Computed values

trigonal YBiGaN3 (space group P3m1, No. 156) was studied in r2SCAN, where its m$_{h}$* (harmonic average over directions) equals 0.333 mₑ. chalcopyrite CuGaS$_{2}$ was studied in PBE+D3, where its mean atomic volume equals 18.7 Å³ per atom. When CuGaS2 (I-42d) is measured, the volume is 18.75 Å³/atom (diffraction). BiGaO2Te (space group I4mm) was studied in LDA, where its near-Fermi-level density of states (DOS, window half-width ≈ 0.2 eV) equals 0.194 states/eV per atom. Within PBEsol, a sheet of WTe2 (-3% uniaxial strain along a shortest lattice vector) (remark: doubtful) is found to have a m$_{h}$* (harmonic average over directions) of 0.423 mₑ. Fe4Co3Ni (space group P4/mmm) (+1.12% shear strain between [100] and [001]) was studied in PET-OMat-S (machine-learned potential), where its E$_{strain}$ equals 0.493 meV/atom and its stress in shear equals 1.236 GPa. Within mBJ, MgCdZn$_{2}$O$_{4}$ (space group P3m1) (+1.5% (0001) biaxial strain) is found to have a m$_{h}$* (harmonic average over directions) of 1.254 mₑ. W$_{3}$MoS$_{8}$ (space group P-6m2) was studied in rev-vdW-DF2, where its mean atomic volume equals 17.9 Å³ per atom. Within MACE-MPA-0 (machine-learned potential), PbZn$_{5}$S$_{2}$Se$_{4}$ (space group Cm) (remark: without LO-TO splitting) is found to have a top zone-centre optical mode of 279 cm-1. Within MACE-MPA-0 (machine-learned potential), AuIn4 (space group Ccce) (+1.5% biaxial strain in the (001) plane) is found to have an E$_{strain}$ of 1.589 meV/atom and a mean biaxial stress (tension positive) of 0.654 GPa. Mn$_{2}$SeTe (space group C222) was studied in PBE, where its magnetic moment equals 0.00 μB per atom. Ta5P6 (space group P63/mcm) was studied in PET-OMAD-S (machine-learned potential), where its elastic stiffness c44 equals 106.2 GPa. LuScSi2O7 (space group C2) was studied in PBEsol, where its lattice constant a equals 6.616 Å, its b-axis length equals 8.630 Å, its c lattice constant equals 4.700 Å, its mass per unit volume equals 4.911 g/cm3, its mean nearest-neighbour (NN) spacing equals 1.726 Å and its lattice angle β of the conventional cell equals 102.0 degrees. MoTeO$_{6}$ (space group Pmn2$_{1}$) was studied in rev-vdW-DF2, where its formation enthalpy equals -1.36 eV per atom. Within PET-OMat-S (machine-learned potential), β-Sn$_{3}$N$_{4}$ is found to have a bulk modulus B$_{0}$ of 110 GPa. When Sn3N4 (Fd-3m) is measured, the bulk modulus is 158 GPa (powder, high-pressure X-ray diffraction in argon). Within PBEsol, Fe2PtNi (space group P4mm) (+1% uniaxial strain along [001]) is found to have a magnetic moment of 1.59 μB per atom. Within PBE, NiW (space group R-3m) is found to have a formation enthalpy of 0.24 eV per atom. GaBN$_{2}$ (space group P-4m2) was studied in PBEsol (remark: without LO-TO splitting), where its top zone-centre optical mode equals 935 cm-1. Within r2SCAN, Ta$_{3}$W$_{3}$C$_{5}$ (space group Cm) is found to have a ⟨d$_{NN}$⟩ (Ta site, 5-fold coordination) of 2.207 Å. Within r2SCAN, zinc-blende InP (space group F-43m) is found to have a mean atomic volume of 25.7 Å³ per atom. Experiment gives InP (F-43m) a volume of 25.03 Å³/atom (diffraction). Sc$_{2}$InGaN$_{4}$ (space group Pmm2) was studied in GW (G₀W₀@PBE), where its computed E$_{g}$ equals 2.71 eV. In$_{4}$PAs$_{3}$ (space group Pmm2) (+3.6% (001) biaxial strain) was studied in PBE (remark: doubtful), where its E$_{strain}$ equals 14.65 meV/atom. Within LDA, Ni$_{3}$O$_{4}$ (space group Fd-3m) is found to have a mean atomic volume of 8.9 Å³ per atom. Within HSE06, a two-dimensional crystal of Zn$_{3}$CoBr$_{8}$ (remark: doubtful: the run may have ended in a false, metastable or unconverged electronic or spin state) is found to have a valence band maximum below the vacuum level of 7.39 eV. LuIn$_{3}$ (space group Pm-3m) was studied in PET-OMAD-S (machine-learned potential), where its polycrystalline P-wave velocity equals 3.095 km s⁻¹, its isotropic aggregate V$_{S}$ equals 1.462 km s⁻¹ and its Debye temperature from elastic constants equals 171.7 K. Experimentally, it has a Debye temperature of 151 K (single crystal, Grüneisen-Bloch fit to resistivity). TiNbO$_{4}$ (space group P-4m2) (using the TiGeO$_{4}$ cell parameters) was studied in SCAN, where its magnetic moment equals 0.17 μB per atom. A two-dimensional crystal of PbSnCl$_{4}$ (uniaxial Δa/a$_{0}$ = +4% at fixed transverse dimensions, with a the shortest lattice vector) was studied in PBEsol, where its valence band maximum below the vacuum level equals 6.60 eV. Hf3ZrO8 (space group Pmm2) was studied in PBEsol (remark: doubtful), where its m$_{h}$* (harmonic average over directions) equals 1.256 mₑ. ZnSnGe$_{2}$O$_{4}$ (space group I4mm) was studied in rev-vdW-DF2, where its computed E$_{g}$ equals 0.78 eV. Within SevenNet-l3i5 (machine-learned potential), CaPbSn$_{2}$O$_{6}$ (space group Amm2) is found to have a mean atomic volume of 13.7 Å³ per atom. Within PBEsol, NiAg$_{3}$In$_{8}$ (space group C2) (ε_[001] = -1%, uniaxial) is found to have a mean atomic volume of 20.7 Å³ per atom. Zr2SiN4 (space group Pm) was studied in PBEsol, where its ⟨d$_{NN}$⟩ (Zr site, 4-fold coordination) equals 2.040 Å. Within HSE06@PBE, InAl$_{2}$BP$_{4}$ (space group P3m1) (ε_[0001] = -0.75%, uniaxial) is found to have a computed E$_{g}$ of 0.92 eV.